r2SCAN-L run on NaLi₂Y₃S₆ (space group C2/m, no. 12) finished: cell volume per atom = 21 Å³/atom
PET-OMAD-S (machine-learned potential) run on La3Rh4Sn4 (space group Immm) (remark: doubtful: it relaxed to a cell whose proportions differ from the given one's by over 8%) finished: cell volume per atom = 23 Å³/atom
DFT (PBEsol) run on VCu₇ (space group Fm3̄m, no. 225) finished: cell volume per atom = 12 Å³/atom
PET-OMat-S (machine-learned potential) run on YMnRh2 (space group Pmmm) finished: cell volume per atom = 17 Å³/atom
HSE06 hybrid DFT run on wurtzite-derived Zn₂PN₃ finished: cell volume per atom = 10 Å³/atom
r2SCAN meta-GGA run on BaSb (space group P6₃/mmc, no. 194) finished: cell volume per atom = 44 Å³/atom
DFT (PBEsol) run on Zr₄ZnCd (space group P4/nmm, no. 129) finished: cell volume per atom = 20 Å³/atom
DFT (PBEsol) run on Rb2TcF6 (space group P-3m1) finished: cell volume per atom = 16 Å³/atom [measured: volume 16.21 Å³/atom (200 K, diffraction)]
MACE-MPA-0 (machine-learned potential) run on Mn₃FeHg₂Al₂ (space group Fmmm, no. 69) finished: cell volume per atom = 15 Å³/atom
r2SCAN meta-GGA run on RuPt₂Ni₂Ga₅ (space group P4mm, no. 99), at 6 GPa finished: cell volume per atom = 13 Å³/atom
PET-OMAD-S (machine-learned potential) run on Na₆AsPS₈ (space group Pm, no. 6), uniaxial strain ε = -2% along [001] finished: cell volume per atom = 26 Å³/atom
r2SCAN meta-GGA run on La3TiSb5 (space group P63/mcm), -2% uniaxial strain along [11-20] finished: cell volume per atom = 28 Å³/atom
MACE-MPA-0 (machine-learned potential) run on Ag₅CuO₂Te (space group P4/mmm, no. 123) finished: cell volume per atom = 20 Å³/atom
rev-vdW-DF2 run on InB₃N₂As₂ (space group Pmm2, no. 25) finished: cell volume per atom = 15 Å³/atom
AM05 run on Mg4La2PtCd (space group Amm2) finished: cell volume per atom = 24 Å³/atom
HSE06 hybrid DFT run on Cu₄Cd₂Ge₂SeSTe₆ (space group Cm, no. 8) finished: cell volume per atom = 27 Å³/atom
SCAN run on rutile hafnium oxide finished: cell volume per atom = 12 Å³/atom [measured: HfO2 (P21/c): volume 11.53 Å³/atom (diffraction)]
WC run on cadmium metasilicate (space group R3̄, no. 148) finished: cell volume per atom = 10 Å³/atom [measured: CdSiO3 (P21/c): volume 12.62 Å³/atom (293 K, diffraction)]
SevenNet-l3i5 (machine-learned potential) run on Pt₅Ag₄ (space group I4/m, no. 87) finished: cell volume per atom = 17 Å³/atom
PET-OMat-S (machine-learned potential) run on MgZnSc₄Se₈ (space group F4̄3m, no. 216) finished: cell volume per atom = 25 Å³/atom
SevenNet-l3i5 (machine-learned potential) run on RhBiSe (space group P2₁3, no. 198) finished: cell volume per atom = 22 Å³/atom
DFT (PBEsol) run on Fe₂Co₅Ni₅ (space group C2/m, no. 12), (010) in-plane biaxial strain of -1% finished: cell volume per atom = 10 Å³/atom
r2SCAN meta-GGA run on VPt4Si5 (space group P3m1), +1.6% biaxial strain in the (0001) plane finished: cell volume per atom = 16 Å³/atom
PET-OMAD-S (machine-learned potential) run on cuprous oxide (space group Fd3̄m, no. 227) finished: cell volume per atom = 24 Å³/atom [measured: Cu2O (Pn-3m): volume 12.97 Å³/atom (diffraction)]